{"compound": "tetrairon nitride (Fe₄N)", "space_group": "Pm-3m, cubic", "method": "r2SCAN+rVV10", "magnetization M [μB per atom]": 2.11, "measured": "saturation moment per atom 1.78 μB (0 K, absolute saturation)"}
{"compound": "AuCrO2", "space_group": "C2/m", "method": "PBEsol", "magnetization M [μB per atom]": 0.00}
{"compound": "barium iron tantalate (Ba₂FeTaO₆)", "space_group": "Fm-3m, cubic", "method": "TPSS", "magnetization M [μB per atom]": 0.17}
{"compound": "WVS₄", "space_group": "P-6m2, hexagonal", "method": "HSE06", "magnetization M [μB per atom]": 0.17}
{"compound": "NbV₂MoS₆", "space_group": "R3, rhombohedral", "system": "+1% biaxial strain in the (0001) plane", "method": "BLYP", "remark": "doubtful: it relaxed to a cell whose proportions differ from the given one's by over 8%", "magnetization M [μB per atom]": 0.29}
{"compound": "NaSbMn2O6", "space_group": "P4mm", "method": "PBE+U", "magnetization M [μB per atom]": 0.60}
{"compound": "Cr₂S₂Se", "system": "two-dimensional (2D) nanosheet", "method": "PBE", "remark": "doubtful", "magnetization M [μB per atom]": 1.20}
{"compound": "K₃CoNi₂F₉", "space_group": "C2/m, monoclinic", "method": "r2SCAN", "magnetization M [μB per atom]": 0.07}
{"compound": "cesium manganese trifluoride (CsMnF₃)", "space_group": "Pm-3m, cubic", "system": "on the lattice of CsTiF3", "method": "PBE", "magnetization M [μB per atom]": 1.00}
{"compound": "ordered Hf₀.₅Ti₀.₅Mo₀.₅W₀.₅O₄", "space_group": "Pmmm, orthorhombic", "system": "-1% biaxial strain in the (100) plane", "method": "PBE", "magnetization M [μB per atom]": 0.23}
{"compound": "La₂RuAlO₆", "space_group": "I4/m, tetragonal", "method": "r2SCAN", "magnetization M [μB per atom]": 0.10}
{"compound": "TiTaO₄", "space_group": "P-4m2, tetragonal", "method": "PBEsol", "magnetization M [μB per atom]": 0.15}
{"compound": "Hf₇V", "space_group": "P-6m2, hexagonal", "system": "on the lattice of Ti7V", "method": "BLYP", "magnetization M [μB per atom]": 0.13}
{"compound": "Fe₅Co₂", "space_group": "Fmmm, orthorhombic", "system": "+0.8% biaxial strain in the (001) plane", "method": "r2SCAN", "magnetization M [μB per atom]": 2.41}
{"compound": "AgCo₂Sn", "space_group": "Pmm2, orthorhombic", "method": "PBEsol", "magnetization M [μB per atom]": 0.56}
{"compound": "CrZrN₂", "space_group": "P4/mmm, tetragonal", "method": "PBE", "magnetization M [μB per atom]": 0.72}
{"compound": "Na6Ni5Ag2O10", "space_group": "Cm", "method": "PBE+U", "magnetization M [μB per atom]": 0.35}
{"compound": "KLaCr₂O₆", "space_group": "P4/mmm, tetragonal", "system": "at 8 GPa", "method": "HSE06", "magnetization M [μB per atom]": 0.40}
{"compound": "NiFe5Pt2", "space_group": "Cmmm", "method": "WC", "magnetization M [μB per atom]": 1.93}
{"compound": "La4FeCuO8", "space_group": "Cmmm", "system": "-1.6% biaxial strain in the (010) plane", "method": "PBEsol", "magnetization M [μB per atom]": 0.22}
{"compound": "Fe₂CoNiB₄", "space_group": "Pm, monoclinic", "system": "-1.5% biaxial strain in the (100) plane, other dimensions held", "method": "PBE", "magnetization M [μB per atom]": 0.15}
{"compound": "MnCoB2", "space_group": "Amm2", "method": "PBE", "magnetization M [μB per atom]": 0.45, "measured": "Co0.5Mn0.5B (alloy, Pnma): saturation moment per atom 0.4245 μB (VSM)"}
{"compound": "Nb₂MnSi₆", "space_group": "C222, orthorhombic", "system": "+2% biaxial strain in the (001) plane", "method": "PBE", "magnetization M [μB per atom]": 0.11}
{"compound": "NiHfO₃", "space_group": "R-3, rhombohedral", "system": "spins ferromagnetic", "method": "PBE+U", "magnetization M [μB per atom]": 0.40}
{"compound": "Nb2TiVO8", "space_group": "C2/m", "system": "+4.5% shear strain between [010] and [001]", "method": "PBEsol", "magnetization M [μB per atom]": 0.20}
{"compound": "L12 Ni₃Ga", "method": "PBEsol", "magnetization M [μB per atom]": 0.19, "measured": "Ni3Ga (Pm-3m): saturation moment per atom 0.122 μB (doped with 1 at.% Fe; printed per Fe atom, magnetization)"}
{"compound": "VNiSi", "space_group": "F-43m, cubic", "method": "LDA", "magnetization M [μB per atom]": 0.27}
{"compound": "Hg2CuTi-type Ti₂CoSi", "method": "r2SCAN", "magnetization M [μB per atom]": 0.75}
{"compound": "GeCrTe₃", "system": "two-dimensional (2D) nanosheet, +0.8% biaxial strain in its plane", "method": "PBEsol", "magnetization M [μB per atom]": 0.60}
{"compound": "ordered MnSe₀.₅Te₀.₅", "space_group": "P-6m2, hexagonal", "system": "+1% biaxial strain in the (11-20) plane, other dimensions held", "method": "PBE", "magnetization M [μB per atom]": 0.00}
{"compound": "chromium(III) telluride (Cr₂Te₃)", "space_group": "R-3, rhombohedral", "method": "r2SCAN", "magnetization M [μB per atom]": 1.21, "measured": "Cr2Te3 (P-31c): net moment 0.8 μB/atom (from magnetisation measurements)"}
{"compound": "TiBiFe2O6", "space_group": "R3", "system": "-1.5% uniaxial strain along [0001]", "method": "PBE", "remark": "not the ground state", "magnetization M [μB per atom]": 0.90}